Task: estimate the r²SCAN result for In5PAs4 [Imm2].
Answer: formation energy per atom -0.4 eV per atom

Task: estimate the r²SCAN result for tetragonal Y4Ir3Au [P4/mmm, no. 123] (at 6 GPa) (remark: doubtful).
Answer: electronic density of states near the Fermi level (within about 0.2 eV) 0.362 states/eV per atom

Task: estimate the GGA-PBEsol result for monoclinic Sn6In6P2N [C2/m, no. 12].
Answer: volume 24 Å^3/atom

Task: estimate the CAM-B3LYP result for orthorhombic NaInTe [Cmcm, no. 63] (remark: doubtful).
Answer: calculated VBM–CBM gap 2.8 eV

Q: What does rev-vdW-DF2 give for trigonal Hf3SSe2Te3 [P3m1, no. 156] ((0001) biaxial strain, ε = -0.8%)?
A: The volume is 27 Å^3/atom.

Q: What does PET-OMat-S (machine-learned potential) give for monoclinic Cu2CdSiSSe3 [Cm, no. 8] (remark: without LO-TO splitting)?
A: The highest-frequency Γ mode without LO–TO splitting is 440 cm^-1.

Q: What does GGA-PBEsol give for hexagonal Fe2CoNi [P-6m2, no. 187]?
A: The volume is 11 Å^3/atom.

Task: estimate the r²SCAN result for tetragonal Cu2NiSn [P4/mmm, no. 123].
Answer: volume 13 Å^3/atom
Measurements on Cu2NiSn (Fm-3m) find a volume of 13.26 Å³/atom (diffraction).

Q: What does PET-MAD-S 1.6+D3(BJ) (machine-learned potential) give for cubic Rb2LiPF6 [Fm-3m, no. 225]?
A: The longitudinal wave speed c_L in a polycrystal is 4.564 km/s, the isotropic aggregate V_S is 2.507 km/s and the θ_D^el is 346.6 K.

Task: estimate the GGA-PBEsol result for NbAu2Co [P4/mmm].
Answer: formation energy per atom 0.2 eV per atom

Q: What does GGA-PBEsol give for Mn3Ir [I4/mmm] (-1.2% biaxial strain in the (001) plane)?
A: The cell length a is 3.529 angstrom, the cell parameter along the c axis is 14.47 angstrom, the ρ_calc is 13.16 g/cm^3, the ⟨d_NN⟩ is 2.496 angstrom, the shortest Ir–neighbor distance in the first coordination shell is 2.496 angstrom and the maximum first-shell bond length around iridium is 2.532 angstrom.
Experimentally, unstrained Mn3Ir (L12 (AuCu3 type), Pm-3m) has a density of 11070 kg/m³.

Q: What does GGA-PBEsol give for rhombohedral Mg2SiGe2 [R3m, no. 160]?
A: The calculated VBM–CBM gap is 0.0 eV.

Task: estimate the GGA-PBEsol result for orthorhombic V2Cu3Ni3 [Pmmm, no. 47].
Answer: net magnetic moment μ 0.6 μB per atom

Q: What does r²SCAN give for Li2TlGaSe4 [I-42m] (+3% shear strain between [001] and [110])?
A: The electron effective mass m* is 0.16 m_0.

Task: estimate the HSE result for cubic Sc2Ti2O7 [Fd-3m, no. 227] (at 16 GPa).
Answer: calculated VBM–CBM gap 4.0 eV

Q: What does r2SCAN+D3(BJ) give for triclinic C11H6ClO3P [P-1, no. 2] (remark: without LO-TO splitting)?
A: The highest-frequency Γ mode without LO–TO splitting is 3266 cm^-1.

Task: estimate the GGA-PBEsol result for HfAu4Hg [C2/m].
Answer: bulk elastic modulus 138 GPa

Task: estimate the rVV10 result for C6H8P2O4S [P21/m].
Answer: formation energy per atom -0.3 eV per atom

Task: estimate the GLLB-SC result for tetragonal ordered CdSn0.5Si0.5P2 [I-4, no. 82].
Answer: electron effective mass m* 0.14 m_0

Task: estimate the r2SCAN+rVV10 result for trigonal Sc2Ge2O5 [P-3m1, no. 164].
Answer: formation energy per atom -2.3 eV per atom

Q: What does r²SCAN give for monoclinic Ca2USb2O10 [C2/m, no. 12]?
A: The calculated VBM–CBM gap is 2.5 eV.

Q: What does HSE give for tetragonal MgTaNi2 [P4/mmm, no. 123]?
A: The electronic density of states near the Fermi level (within about 0.2 eV) is 0.287 states/eV per atom and the Fermi velocity averaged over the Fermi surface is 6.231 10⁵ m/s.

Q: What does RPA@r2SCAN give for trigonal ZrVMo2N4 [P3m1, no. 156]?
A: The formation energy per atom is -0.8 eV per atom.

Task: estimate the HSE result for monoclinic Cs2TiF2I4 [C2/m, no. 12] (keeping the Cs2TiF2Br4 lattice).
Answer: lowest photon energy hν with α ≥ 10 μm⁻¹ 1.824 eV, reflectance at 589 nm 13.45 %, refractive index at 589 nm 1.902, optical extinction coefficient at a wavelength of 589 nm 0.607, refractive index at 193 nm 2.014 and optical extinction coefficient at a wavelength of 193 nm 0.275